| formula | symmetry | case | measured | functional | remark | result |
|---|---|---|---|---|---|---|
| Ta2Nb2CN3 | C2/m | (010) surface, 4.5 Å film | - | PBEsol | - | specific surface energy 3.06 J/m2 |
| ScNbSi2 | #31 | at a (010) biaxial strain of -2.4%, indices referred to the ordered structure's axes | - | PBEsol | - | unit-cell parameter a 3.571 Å; cell length b 7.029 Å; unit-cell parameter c 5.005 Å |
| Al5GaSb6 | #8 | - | - | PBE | - | min. internuclear distance 2.694 Å |
| C15 TaV2 | #227 | neutral H interstitial (H_i), periodic cell with 24 atoms | - | WC | - | D(E) averaged from about 0.4 eV below to about 0.4 eV above E_F 1.240 states/eV per atom |
| Ti5Te4 | #87 | neutral Ti-on-Te antisite (Ti_Te), 27-atom supercell, Te-rich conditions | - | PBEsol | - | E_f 4.45 eV |
| MoN | P63/mmc | neutral N vacancy, 32-atom cell | - | RPBE | - | D(E) averaged from about 0.4 eV below to about 0.4 eV above E_F 0.448 states/eV per atom |
| ordered Hf0.5Ti0.5Ta2NbC4 | #2 | - | - | PBEsol | - | enthalpy of formation -0.77 eV atom⁻¹ |
| niobium monoarsenide (NbAs) | #109 | - | volume 17.39 Å³/atom (diffraction) | PBEsol | - | atomic volume 17.2 Å3/atom |
| ordered Ta0.75Nb0.25C | #187 | Cl on the C site (Cl_C) (next to 5 Ta), 1 of 16 replaced | - | PBE | - | D(E) averaged from about 0.4 eV below to about 0.4 eV above E_F 0.387 states/eV per atom |
| (10-10)-oriented NbMn surface | #166 | film thickness 6.0 Å | - | PBEsol | doubtful | D(E) averaged from about 0.2 eV below to about 0.2 eV above E_F 1.254 states/eV per atom |
| ordered Sn0.25Ge0.75 | #160 | - | - | LDA | - | D(E) averaged from about 0.2 eV below to about 0.2 eV above E_F 0.068 states/eV per atom |
| orthorhombic iron ditelluride | - | neutral Te interstitial (Te_i), periodic cell with 24 atoms | - | PBE | - | displacement d_max of the most displaced host atom 2.449 Å |
| BiSbTe3 | - | sheet | - | SCAN | - | conduction band minimum below the vacuum level 4.50 eV |
| Hf3W3C5 | #8 | - | - | r2SCAN+SOC | - | D(E) averaged from about 0.4 eV below to about 0.4 eV above E_F 0.345 states/eV per atom |
| BiSb3Te6 | - | P on the Te site (P_Te) (site 1 of 6) in a sheet, 1 of 12 replaced | - | PBE | doubtful | total spin moment m_s of the cell 0.167 μB; largest local magnetic moment (spin contribution) 0.009 μB |
| (001)-oriented LiAg2 surface | #10 | film thickness 20.7 Å | - | PBEsol | - | work function Φ 4.00 eV |
| ScAlN2 | C2/m | - | - | PBE | doubtful: it includes the strain energy of another functional's geometry | enthalpy of formation -1.45 eV atom⁻¹ |
| WHfS2Te2 | P-6m2 | neutral Te-on-S antisite, 24-atom cell, from the pure elements | - | rev-vdW-DF2 | - | E_f 1.47 eV |
| PbCdTe2 | #160 | In on the Cd site (In_Cd), 1 of 7 replaced | - | r2SCAN | doubtful | theoretical widest band gap in the vicinity of the Fermi level 0.499 eV |
| lead difluoride (PbF2) | - | (001) film, ca. 8 Å thick, outermost lead exchanged for tin | - | HSE06 | - | conduction band minimum below the vacuum level 2.14 eV |
| germanium monotelluride (GeTe) | - | sheet | - | PBE | - | conduction band minimum below the vacuum level 3.38 eV |
| beta-tin(IV) nitride | #176 | - | Sn3N4 (γ, spinel, Fd-3m): band gap 1.55 eV | r2SCAN | - | theoretical bandgap energy 0.53 eV |
| ZrVAl6 | #123 | neutral Al-on-vanadium antisite (Al_V), periodic cell with 32 atoms | - | PBEsol | - | D(E) averaged from about 0.4 eV below to about 0.4 eV above E_F 0.512 states/eV per atom; spin polarization P close to the Fermi level 15.46 %; total spin moment m_s of the cell 3.506 μB; largest local magnetic moment (spin contribution) 1.114 μB |
| Ag3Pd | Pm-3m | (111) surface, 9.4 Å film | - | PBE | - | specific surface energy 0.86 J/m2 |
| Ag3TeS3Cl | #160 | - | - | rSCAN | - | theoretical bandgap energy 1.42 eV |
| ordered Si0.75Ge0.25O2 | #1 | neutral O vacancy (V_O) (site 2 of 8), periodic cell with 24 atoms | - | r2SCAN+rVV10 | - | theoretical widest band gap in the vicinity of the Fermi level 5.066 eV; theoretical energy gap between occupied and unoccupied states 5.066 eV |
| anti-ThCr2Si2-type La2BiO2 | - | - | - | PBEsol | - | D(E) averaged from about 0.4 eV below to about 0.4 eV above E_F 0.170 states/eV per atom |
| Y2BiSb3O8Br2 | I4mm | - | - | MACE-MPA-0+D3(BJ) (machine-learned potential) | - | VRH shear modulus G 47.43 GPa; E_Hill 121.1 GPa; highest Γ-point phonon frequency of the simulation cell 546.7 cm^-1; mixing enthalpy with respect to P4/mmm YBi2O4Br and P4/mmm YSb2O4Br -9.447 meV atom⁻¹; Poisson's ratio from the Hill-averaged bulk and shear moduli 0.277; longitudinal sound velocity v_l (polycrystalline) 4.806 km/s |
| keatite (silicon dioxide) | - | (001)-oriented surface, film thickness 9.1 Å | bulk SiO2 (amorphous, fused silica): band gap 9.0 eV (298 K) | PBEsol | - | theoretical bandgap energy 3.21 eV |
| LiTiO2 | #141 | - | - | SevenNet-l3i5 (machine-learned potential) | - | enthalpy of formation -2.63 eV atom⁻¹ |
| ordered Cd0.5Hg0.5Te | #160 | - | - | r2SCAN | doubtful: the gap is so narrow that the bands may be crossed or inverted | theoretical bandgap energy 0.14 eV |
| TiBr3 | P-1 | - | - | PBE+D3(BJ) | - | net spin moment 0.25 μ_B/atom |